DFT results

Compound, Space group, Case, Theory, Remark, Result, observed
arsenic triselenide, -, "2D sheet, in-plane uniaxial ε = +1.2%, ⊥ shortest lattice translation", GGA-PBE, -, ionization potential (IP) 5.19 eV, -
wurtzite indium phosphide, No. 186, -2% isotropic strain within the (11-20) plane, GGA-PBEsol, -, hole conductivity effective mass (directional harmonic mean) 0.161 m_e; strain energy 8.246 meV per atom; average of the two in-plane principal stresses (tension taken as positive) -2.503 GPa, "InP (P63mc): hole mass 0.81 m_e (nanostructure, along c, magneto-photoluminescence up to 29 T)"
CdHgZnSe3, Imm2, -, GGA-PBEsol, -, cell parameter a 4.191 angstrom; unit cell dimension b 4.196 angstrom; unit cell dimension c 18.02 angstrom; calculated density 6.449 g cm⁻³; ⟨dNN⟩ 2.551 angstrom, -
Ba3ZrTi2O9, Pmm2, +1.2% biaxial strain in the (001) plane, GGA-PBE, -, volume 14.2 A^3/atom, -
As4LiSn2Tl, No. 82, at a pressure of 3 GPa, GLLB-SC, -, hole conductivity effective mass (directional harmonic mean) 0.090 m_e, -
cubic tin telluride, -, -, GGA-PBEsol, -, Hill-averaged shear modulus GH 30.98 GPa; polycrystalline Young's modulus (Hill) 76.29 GPa; single-crystal elastic constant C11 138.1 GPa; single-crystal elastic constant C12 1.93 GPa; single-crystal elastic constant C44 17.13 GPa; Hill-averaged Poisson ratio 0.231, "shear modulus 20.8 GPa (isotropic average of measured elastic constants), Young's modulus 51.2 GPa (ultrasonic pulse echo), C11 109.3 GPa (298 K), C12 7.5 GPa (298 K), C44 9.7 GPa (single crystal), Poisson's ratio 0.267 (isotropic average of measured elastic constants)"
LuO3Sc, No. 156, +0.8% isotropic strain within the (0001) plane, MS2, -, theoretical min. direct gap 4.256 eV, -
FMnSbSr, No. 129, -0.75% isotropic strain within the (001) plane, PET-OMat-S (machine-learned potential), doubtful: it relaxed to a cell whose proportions differ from the given one's by over 8%, strain energy 0.523 meV per atom; average of the two in-plane principal stresses (tension taken as positive) 0.167 GPa, -
LiNbSe3, No. 99, -, GGA-PBE, doubtful: it relaxed to a cell whose proportions differ from the given one's by over 8%, volume 32.6 A^3/atom, -
Mg3PAs, Pmm2, -, GGA-PBEsol, -, distance from As to its farthest first-shell neighbor 2.702 angstrom, -
TaReSi, Ima2, +0.5% biaxial strain in the (100) plane, r²SCAN, doubtful: a label or description may not fit the structure that was computed, distance from Re to its farthest first-shell neighbor 3.032 angstrom, -
MoSeTe3W, No. 156, -, GGA-PBE, -, theoretical band gap 0.63 eV, -